{"compound": "MgPd3Pt2", "space_group": "P-3m1, No. 164", "method": "GAM", "V/N [Å³/atom]": 16.2}
{"compound": "HfTi3N4", "space_group": "I4/mmm, No. 139", "method": "PBEsol", "V/N [Å³/atom]": 9.9}
{"compound": "Sr2PdPtH8", "space_group": "C2/m, No. 12", "method": "r2SCAN+D3(BJ)", "V/N [Å³/atom]": 12.0}
{"compound": "TaMo5", "space_group": "P2/m, No. 10", "system": "uniaxial [100] strain of +2%", "method": "WC", "V/N [Å³/atom]": 15.9}
{"compound": "Zr6NiGa2", "space_group": "P-62m, No. 189", "system": "at 6 GPa", "method": "PET-MAD-S 1.6 (machine-learned potential)", "V/N [Å³/atom]": 18.9}
{"compound": "CsIn4Br5", "space_group": "I4/m, No. 87", "method": "PBEsol", "V/N [Å³/atom]": 36.7}
{"compound": "La2NbAsO8", "space_group": "I-4m2, No. 119", "system": "(100) biaxial strain, ε = -1%", "method": "PBEsol", "V/N [Å³/atom]": 15.3}
{"compound": "CaGeSi", "space_group": "Imma, No. 74", "method": "SG4", "V/N [Å³/atom]": 19.2}
{"compound": "hexagonal lithium antimonide", "space_group": "P63/mmc, No. 194", "method": "PET-OMAD-S (machine-learned potential)", "V/N [Å³/atom]": 19.2, "expt.": "volume = 19.88 Å³/atom (diffraction)"}
{"compound": "SnSi6C", "space_group": "P-42m, No. 111", "method": "r2SCAN", "V/N [Å³/atom]": 18.7}
{"compound": "WMo3Te8", "space_group": "Imm2, No. 44", "system": "(010) biaxial strain, ε = +3%", "method": "r2SCAN+rVV10", "V/N [Å³/atom]": 26.8}
{"compound": "BaPtSb2", "space_group": "P2/m", "method": "optB88-vdW", "V/N [Å³/atom]": 29.6}
{"compound": "InAlN2", "space_group": "P3m1, No. 156", "system": "uniaxial [0001] strain of +1%", "method": "LAK", "V/N [Å³/atom]": 13.3}
{"compound": "SrRu2Ge2", "space_group": "I4/mmm, No. 139", "method": "vdW-DF2", "V/N [Å³/atom]": 21.3}
{"compound": "SrLa2ZrO6", "space_group": "R3, No. 146", "method": "optB86b-vdW", "V/N [Å³/atom]": 15.9}
{"compound": "In3Ga3NPSb4", "space_group": "Pmm2", "method": "PBEsol", "V/N [Å³/atom]": 26.2}